[PBEsol] hexagonal Tl₃Br₂I (P6̄m2), +0.5% strain applied along the [0001] axis: calculated E_gap = 1.62 eV
[HSE06@PBE] orthorhombic ordered Ga₀.₇₅Al₀.₂₅P (Amm2), at a pressure of 6 GPa: calculated E_gap = 2.16 eV
[HSE06] tetragonal SnSi₁₁ (P4̄m2), +3% (001) biaxial strain, out-of-plane dimension fixed: calculated E_gap = 0.84 eV
[PBE] orthorhombic Al₃P₂As (Imm2): calculated E_gap = 1.49 eV
[PBE] orthorhombic NiGe (Pnma), -2.25% uniaxial strain along [100]: calculated E_gap = 0.00 eV
[PBEsol] W2TiIrO8 (Cmm2): calculated E_gap = 0.00 eV
[PBE] cubic beryllium carbide (Be₂C) (Fm3̄m), +3% strain applied along the [110] axis: calculated E_gap = 0.95 eV
[SCAN] orthorhombic titanium dioxide (TiO₂) (Pnma), ε_biax = +1.5% in the (010) plane: calculated E_gap = 3.54 eV [measured: unstrained TiO2 (phase not stated): band gap = 3.1 eV (298 K)]
[GFN1-xTB (tight binding)] rhombohedral Si₅C₃Ge₂ (R3m), ε_biax = +2% in the (0001) plane: calculated E_gap = 0.00 eV
[GW (G0W0 from LDA)] hexagonal tungsten disulfide (WS₂) (P6₃/mmc), ε_biax = -1% in the (0001) plane: calculated E_gap = 1.27 eV [measured: unstrained WS2 (P63/mmc): band gap = 1.4 eV (indirect, bulk)]
[HSE03] SnSSe, two-dimensional crystal: calculated E_gap = 1.54 eV
[HSE06] tetragonal ordered Zr₀.₅Ti₀.₅O₂ (P4̄m2): calculated E_gap = 3.86 eV [measured: Zr0.5Ti0.5O2 (alloy, Pbcn): band gap = 3.65 eV (diffuse reflectance at room temperature)]
[PBE] trigonal Sn₂GeTe₃ (P3̄m1), +2.4% axial strain along [11̄00] at fixed cross-section: calculated E_gap = 0.15 eV
[PBE0@PBE] LiZnF3 (Cmcm), at 16 GPa: calculated E_gap = 8.13 eV
[PBEsol] GeSiCSn (Pmn21), -1.5% uniaxial strain along [100]: calculated E_gap = 0.00 eV
[vdW-DF-cx] hexagonal InB₃N₄ (P6̄m2): calculated E_gap = 0.24 eV